Simulation summary

When SiI₄ (silicon tetraiodide) (space group Pa3̄, cubic) is calculated with RPBE (remark: it relaxed far from the starting structure), the formation energy is -0.4 eV per atom. Experimentally, SiI4 (Pa-3) has a formation enthalpy of -189.5 kJ/mol (298 K).
We ran rev-vdW-DF2 on CsTmCdTe₃ (space group Cmcm, orthorhombic) and found that its lattice constant a is 4.453 Å, its lattice constant b is 16.730 Å and its lattice constant c is 11.675 Å. In experiments on it, a = 4.457, b = 16.824, c = 11.696 Å (293 K, diffraction, on the paper's own axes).
When orthorhombic heptachromium tricarbide is calculated with PBEsol, the spin moment of Cr is 0.00 μB.
We ran LDA on zinc-blende AlP (space group F-43m) and found that its electronic permittivity is 8.33. In experiments on AlP (F-43m), the electronic permittivity is 7.5 (300 K).
We ran r²SCAN0 on NiTa2O6 (space group P42/mnm) (on the r2SCAN+U structure) and found that its calculated least direct gap is 5.58 eV.
When NdB₆ (neodymium hexaboride) (space group Pm3̄m, cubic) is calculated with PBE, the lattice constant a is 4.133 Å. In the lab, it shows a = 4.126 Å (CaB6 type, single crystal, X-ray diffraction).
We ran PBE on delafossite copper indium oxide (remark: without LO-TO splitting) and found that its highest zone-center phonon is 626 cm⁻¹. As measured, it has a highest zone-centre phonon of 678 cm⁻¹ (3-layer polytype, powder, Raman).
When LiV₃O₈ (lithium trivanadate) (space group P2₁/m, monoclinic) is calculated with r²SCANh (remark: the highest of several in any direction), the LO phonon at Γ is 1097 cm⁻¹.
When Ca₁₀Ge₁₆B₆O₅₁ (space group Pba2, orthorhombic) is calculated with PBEsol, the lattice constant a is 15.084 Å, the lattice constant b is 26.324 Å and the lattice constant c is 4.724 Å.
We ran LAK on LaVO₄ (lanthanum vanadate) (space group P2₁/c, monoclinic) (remark: without LO-TO splitting) and found that its highest zone-center phonon is 889 cm⁻¹. In the lab, it shows a highest zone-centre phonon of 881 cm⁻¹ (monazite, infrared).
We ran HSEsol on cubic yttria and found that its volume is 15 Å³ per atom. In experiments on it, the volume is 14.87 Å³/atom (diffraction).
We ran HSEsol on PbO-type iron(II) telluride (remark: in its own antiferromagnetic order) and found that its magnetic moment is 0.0 μB per atom.
When ThCr2Si2-type LaPd₂As₂ is calculated with r2SCAN, the volume is 20 Å³ per atom.
We ran AFQMC on zinc-blende BeS (space group F-43m) (on the r2SCAN structure) and found that its cohesive energy is 4.59 eV per atom. In the lab, BeS (F-43m) shows a cohesive energy of 199.7 kcal/mol.
We ran r²SCAN+D3 on Rh2VSn (space group I4/mmm) and found that its formation energy is -0.5 eV per atom.
When chalcopyrite ZnGeAs2 (space group I-42d) is calculated with PBEsol, the bulk modulus is 68 GPa.